At the DFT (r2SCAN) level, CsZnAs (C2/m) (at 2 GPa) shows a minimum optical phonon frequency ω_min at the Γ point (imaginary modes negative) of 41.51 cm^-1, an average high-frequency dielectric constant of 6.629 and a mean long-wavelength refractive index of 2.575.

At the DFT (PBEsol) level, Mg4ZnS2Te3 (Imm2) shows an average volume per atom of 27.6 Å³/atom.

According to SevenNet-l3i5 (machine-learned potential), KClF6 (R-3) (remark: doubtful) has an E_form of -1.26 eV atom⁻¹.

According to DFT (r2SCAN), Ba3Lu4O9 (R3) has a calculated lowest direct band-gap energy E_dir of 3.948 eV. When it is measured, the band gap is 5.64 eV (powder, diffuse reflectance).